DFT results

Compound	Symmetry	Case	Method	Remark	Result	experiment
wurtzite-derived Mg2SbN3	Cmc21	ion: Mg, by: vacancy, directions: 1	a learned potential (on structures that it relaxed and DFT didn't)	-	Mg vacancy migration barrier along the lowest-energy path (machine-learning potential) 1.01 eV	-
NOF (nitrosyl fluoride)	Pnma	-	HSE06+D3	-	theoretical min. direct gap 5.34 eV; density ρ 1.54 g/cm3; formation energy ΔEcp relative to the most competing phases 15 meV per atom	NOF (solid): density = 1.719 g/cm³
Lu2BeC2	I4/mmm	-	r2SCAN meta-GGA	-	magnetic moment 0.0 μB per atom	-
Sb2S3	Cm	-	HSE06 hybrid DFT	-	theoretical min. direct gap 1.41 eV	Sb2S3 (Pnma): smallest direct gap = 1.72 eV (single crystal, optical absorption)
SnHgMn	P4/nmm	-	r2SCAN meta-GGA	the magnetic order is undecided	magnetic moment 0.0 μB per atom	-
VFePb2O6	P4mm	-	r2SCAN+U	-	mean atomic volume 13 Å^3/atom	-
AlMg2LiF8	P312	-	r2SCAN meta-GGA	-	mean atomic volume 10 Å^3/atom	-
cubic strontium fluoride	-	-	HSE06 hybrid DFT	-	theoretical min. direct gap 9.12 eV	-
Pb2OI2	C2/m	-	r2SCAN+rVV10	-	magnetic moment 0.0 μB per atom	-
CO2 (carbon dioxide)	I-42d	-	DFT (PBE)	-	mean atomic volume 8 Å^3/atom	CO2 (Pa-3): volume = 14.82 Å³/atom (150 K, diffraction)
Rh2MnV	Fm-3m	-	r2SCAN meta-GGA	-	theoretical band gap 0.0 eV	-
Li5Mn2BiP2	I4/mmm	-	r2SCAN meta-GGA	-	formation enthalpy -0.7 eV atom⁻¹	-
V2LuSi2C	P4/mmm	-	r2SCAN meta-GGA	-	formation enthalpy -0.6 eV atom⁻¹	-
VTlLi2O4	I-42m	-	r2SCAN+rVV10	-	magnetic moment 0.0 μB per atom	-
LuCa2F7	Imm2	-	HSE06 hybrid DFT	-	mean atomic volume 12 Å^3/atom	-
K2FeIO6	Fm-3m	-	DFT (PBE)	-	maximum on-site magnetic moment 3.52 Bohr magnetons; net magnetization 0.00 T; energy change from FM to the most stable non-FM ordering -172 meV per magnetic atom	-